Simulation summary

At the HSE06@PBE level, M'-YTaO4 (P2/c) shows a calculated direct band gap of 6.379 eV. Experimentally, YTaO4 (C2/c) has a band gap of 5.0 eV (transmittance).

At the DFT (PBE) level, WCd2ZnN4 (Pc) (-1.5% biaxial strain in the (001) plane) shows a calculated E_gap of 1.53 eV.

According to PBE+D3(BJ), NbMoS2Se2 (Pm) has a density ρ of 6.042 g cm⁻³, an average distance from each atom to its closest neighbor of 2.466 Å, a lattice parameter a of 5.699 Å, a b-axis lattice constant of 3.293 Å, a c-axis lattice parameter of 6.337 Å and an angle between the a and c axes of the conventional cell of 108.3 degrees.

According to GW (G₀W₀@PBEsol), rocksalt SrSe has a calculated direct band gap of 4.157 eV. In experiments on it, the smallest direct gap is 4.47 eV (NaCl structure, 2 K, at X).

According to DFT (r2SCAN), HfTiCN (Cm) has a mean density of states in a window of roughly ±0.2 eV centred on E_F of 0.298 states/eV per atom.

According to DFT (PBEsol), cubic SrTiO3 (Pm-3m) has a V/N of 11.8 Å³/atom. In experiments on it, the volume is 11.91 Å³/atom (diffraction).

According to DFT (r2SCAN), Sc4AlN5 (I4/mmm) (at 10 GPa) (remark: without LO-TO splitting) has a highest phonon wavenumber at q = 0 (without LO–TO splitting) of 824 cm⁻¹.

According to DFT (PBEsol), Zn4S3Se (P3m1) (+1% biaxial strain in the (11-20) plane) has a V/N of 20.3 Å³/atom.

At the PET-OMat-S (machine-learned potential) level, TiNi6Ir2Si3 (Pm) shows a heat of formation of -0.53 eV/atom.

At the DFT (r2SCAN) level, W2Ta4HfC7 (R3m) (-0.75% biaxial strain in the (0001) plane) shows a lattice strain Δd/d_0 of the (0001) planes of 0.642 %.

According to DFT (r2SCAN), Ga2InScS6 (P-3m1) has a calculated E_gap of 0.37 eV.

According to DFT (PBE), CdGeN2 (R3m) (-1% biaxial strain in the (0001) plane) has a lattice strain Δd/d_0 of the (0001) planes of 0.572 %.

According to DFT (PBE), HfWN (Cm) (+3.38% shear strain between [100] and [001]) has a mean density of states in a window of roughly ±0.2 eV centred on E_F of 0.341 states/eV per atom, a strain energy per atom of 7.642 meV atom⁻¹ and a stress in shear of 5.309 GPa.

At the DFT (PBE) level, NbReS2Se2 (P3m1) shows a net magnetization of 0.05 μB per atom.

According to DFT (r2SCAN), AlSc4YN6 (Cm) has a V/N of 11.6 Å³/atom.

According to DFT (LDA), TaBiBa2O6 (I4/m) (+1.2% uniaxial strain along [001]) has a strain energy per atom of 1.595 meV atom⁻¹ and a uniaxial tensile stress (negative in compression) of 2.845 GPa.